Simulation summary

formula; symmetry; system; functional; result; measured
cadmium beryllium telluride (CdBeTe2); #115; -; r2SCAN and r2SCAN+rVV10; "ε_inf 7.31; ionic contribution to the dielectric constant 2.59; real part of the refractive index 2.70; birefringence δ 0.066; normal-incidence reflectance below the band gap 0.212; electronic polarisability 18.2 Å³ per formula unit"; -
lanthanum cobalt oxide (LaCo3O6); #12; -; r2SCAN+U; "frequency of the strongest IR mode 576 1/cm; integrated molar absorption coefficient of the strongest IR band 1635 km/mol; infrared intensity sum 5813 km/mol; highest polar LO phonon frequency 700 1/cm"; -
F10 H1 P1 Pb2; #2; -; r2SCAN+rVV10; formation energy -2.63 eV/atom; -
LaPO4; P6222; at 300 K; r²SCAN; "κL along a 3.5 W m-1 K-1; lattice thermal conductivity κl in the b direction 3.5 W m-1 K-1; lattice thermal conductivity along the c axis 6.0 W m-1 K-1"; LaPO4 (P21/c): thermal conductivity 3.61 W/(m K) (polycrystal, 298 K, from thermal diffusivity)